Rh₃GeBi₂ (Cm, no. 8) / r²SCAN+SOC / DOS within ~0.4 eV of EF 0.505 states/eV per atom
In4Ga3P6As (Cm), neutral Ga-on-In antisite (site 4 of 4), 42-atom cell / DFT-HSE06 / theoretical largest spacing between adjacent energy levels near the Fermi level 1.039 eV / theoretical E_gap (HOMO-LUMO) 1.039 eV
Zr₂PtGe₂ (P4/mbm, no. 127) / BEEF-vdW (remark: doubtful: it includes the strain energy of another functional's geometry) / enthalpy of formation -0.79 eV per atom
(110) HfRhCuZn surface (F4̄3m, no. 216), 8.7 Å thick film / DFT-r2SCAN / theoretical bandgap 0.00 eV
ZrTaC₂ (Pmmn, no. 59) / DFT-PBEsol / DOS within ~0.2 eV of EF 0.273 states/eV per atom
lutetium pyrosilicate (C2/m, no. 12), Si-site Ge (GeSi), substituted fraction x = 1/8 / WC / theoretical largest spacing between adjacent energy levels near the Fermi level 4.518 eV / theoretical E_gap (HOMO-LUMO) 4.518 eV; vs observed: undoped Lu2Si2O7 (C2/m): optical gap 7.15 eV (10 K, exciton peak in synchrotron VUV luminescence excitation)
MgAuIn, (110) thin film, thickness ≈ 9 Å / DFT-r2SCAN / work function 4.14 eV
(112̄0) Hf₂CN₄ surface (P3̄m1, no. 164), 5.3 Å thick film / HISS+SOC / theoretical direct band gap 3.344 eV
NdTeCl (P4/nmm, no. 129) / DFT-r2SCAN / average volume per atom 27.4 Å^3/atom
Hf₂ZrS₄Se₂ (Cm, no. 8) / DFT (LDA) (remark: doubtful) / CBM effective mass 0.51 mₑ
CsClF (I4/mmm, no. 139) / DFT-r2SCAN / CBM effective mass 2.51 mₑ
TiIn₃ (I4/mmm, no. 139), neutral Ti vacancy (VTi), 36-atom host supercell / DFT-HSE06 / DOS within ~0.4 eV of EF 0.404 states/eV per atom
Sc5Pt4Zn (P4/mmm) / DFT-PBEsol / DOS within ~0.2 eV of EF 0.589 states/eV per atom
Hf2Mo2C3 (C2/m), (001) surface, 10.4 Å film / DFT-HSE06 / work function 3.91 eV
(100) Zr₄ZnIn surface (C2/m, no. 12), 14.6 Å thick film / DFT-r2SCAN / DOS within ~0.2 eV of EF 1.024 states/eV per atom
Y6MnSn2 (P-62m), (10-10) surface, 14.0 Å film / HISS (remark: doubtful: it includes the strain energy of another functional's geometry) / surface energy 1.09 J/m²
(112̄0) TiNb₃C₂As₂ surface (P3m1, no. 156), 6.5 Å thick film / DFT-PBEsol / work function 4.15 eV
YbBO3 (R-3c) / DFT-HSE06 (remark: 4f levels left out) / theoretical largest spacing between adjacent energy levels near the Fermi level 7.230 eV / theoretical E_gap (HOMO-LUMO) 7.230 eV
TaCo₂Ni, (0001) thin film, approximately 12 Å thick, indexed in the unit cell of the ordered structure / DFT-PBEsol / lattice parameter a 5.112 Å / nearest-neighbor distance averaged over all atoms 2.483 Å / out-of-plane distance between the outermost atoms 10.28 Å
(100) SrMgSi surface (Pnma, no. 62), 7.7 Å thick film / DFT-r2SCAN / VBM depth below vacuum 3.45 eV
ordered MgS₀.₈Se₀.₂ (I4/mmm, no. 139), Mg-site Au (AuMg) (next to 2 S and 4 Se), substituted fraction x = 1/25 / DFT-HSE06 / theoretical largest spacing between adjacent energy levels near the Fermi level 1.452 eV / theoretical E_gap (HOMO-LUMO) 0.000 eV
CaB₂GeO₆ (R3̄, no. 148), Ge-site Cr (CrGe), substituted fraction x = 1/4 / optB86b-vdW (remark: doubtful: it includes the strain energy of another functional's geometry) / substitutional energy 0.00 eV
D03 Fe₃Ga, Ga-site Mo (MoGa), substituted fraction x = 1/8 / DFT-r2SCAN (remark: doubtful) / lattice parameter a 5.807 Å / ⟨d⟩ from the doped site to its 8 NNs 2.502 Å / per-atom volume change ΔV/V0 0.632 %
Sr₂Pd₃CuZn₄ (P4̄m2, no. 115), Zn-site Au (AuZn) (site 3 of 3), 12.5% Au-doped / DFT-r2SCAN / DOS within ~0.4 eV of EF 0.365 states/eV per atom